DFT results

CuFeBr₂I₂ in P1, No. 1, under biaxial strain of +2% in the (001) plane by GGA-PBEsol → cell volume per atom 32.1 Å³/atom
Pd₃PtCu₄ in Im3̄m, No. 229 by r²SCAN → cell volume per atom 13.3 Å³/atom
Rb2KNbO4 in I-42m by r²SCAN → cell volume per atom 23.5 Å³/atom
Ba₂FePtO₆ in Fm3̄m, No. 225, under biaxial strain of -0.8% in the (110) plane by r²SCAN → cell volume per atom 12.9 Å³/atom
FeNi₄Cu₃ in P4/mmm, No. 123 by MACE-MPA-0 (machine-learned potential) → cell volume per atom 11.5 Å³/atom
InBi in P6̄m2, No. 187 by TM (remark: doubtful: it relaxed to a cell whose proportions differ from the given one's by over 8%) → cell volume per atom 27.8 Å³/atom [observed: InBi (P4/nmm): volume 29.88 Å³/atom (diffraction)]
CaLiGa3 in I-4m2, -1.5% uniaxial strain along [100] by LDA → cell volume per atom 18.1 Å³/atom
LaYMn₂CSi₂ in Cm, No. 8 by GGA-PBEsol → cell volume per atom 16.3 Å³/atom
CSi₅ in P3̄m1, No. 164 by PET-OMat-S (machine-learned potential) → cell volume per atom 18.1 Å³/atom
CaHfN₂ in P4/nmm, No. 129 by r²SCAN → cell volume per atom 15.7 Å³/atom
U₂TlSe₆ in Immm, No. 71, under biaxial strain of +2.4% in the (001) plane by r²SCAN (remark: doubtful) → cell volume per atom 28.4 Å³/atom [observed: unstrained U2TlSe6 (Immm): volume 26.97 Å³/atom (100 K, diffraction)]
Ag₁₂CuAu in Cmmm, No. 65, +0.5% [100] uniaxial strain by SevenNet-l3i5 (machine-learned potential) → cell volume per atom 17.7 Å³/atom
ordered Hg₀.₄Zn₀.₆Se₀.₆Te₀.₄ in R3m, No. 160 by SevenNet-0 (machine-learned potential) → cell volume per atom 28.7 Å³/atom
YAg2Ga2 in I4/mmm by GGA-PBEsol → cell volume per atom 19.0 Å³/atom
BaSr₂Ag₃O₆ in C2/m, No. 12 by SOGGA → cell volume per atom 15.0 Å³/atom
Mg₃Au₄Al in I4/mmm, No. 139 by HSE → cell volume per atom 17.2 Å³/atom